Calculated properties

- BiSb3Se4Te2 (No. 6), 2D sheet, 2-layer stack: PBE+D3(BJ) ionization potential (IP) 5.20 eV
- CuPt-ordered InGaSb2 (R3m), (11-20) surface, 8.9 Å film: GGA-PBEsol ionization potential (IP) 4.59 eV
- (0001) beta-Sn3N4 surface, 3.4 Å slab: GGA-PBEsol ionization potential (IP) 6.14 eV; vs measured: Sn3N4 (Fd-3m): ionisation energy 5.9 eV (film)
- (010) ordered Sc0.5Al0.5N surface (No. 59), 6.5 Å slab: r²SCAN ionization potential (IP) 4.11 eV
- (100) theta-Al2O3 surface, 5.8 Å slab: GGA-PBE ionization potential (IP) 6.97 eV
- (11-20) PbCdTe2 surface (No. 166), 4.4 Å slab: GGA-PBE ionization potential (IP) 4.77 eV
- paraguanajuatite (Bi2Se3), 2D sheet, 2-layer stack: PBEsol+D3 ionization potential (IP) 5.60 eV
- (11-20) ordered In0.5Ga0.5As0.5Sb0.5 surface (No. 160), 4.4 Å slab: GGA-PBE ionization potential (IP) 4.99 eV
- ordered In0.5Al0.5Te, 2D sheet: GGA-PBE (remark: doubtful) ionization potential (IP) 4.96 eV
- (11-20) ordered Mg0.25Cd0.25Zn0.5O surface (No. 156), 6.7 Å slab: GGA-PBE ionization potential (IP) 5.88 eV
- As4P3I3 (No. 8), 2D sheet, 1L nanosheet: HSEsol (remark: doubtful) ionization potential (IP) 5.71 eV
- (010) Ga2AlN3 surface (No. 71), 8.3 Å slab: PBE0@PBE ionization potential (IP) 5.64 eV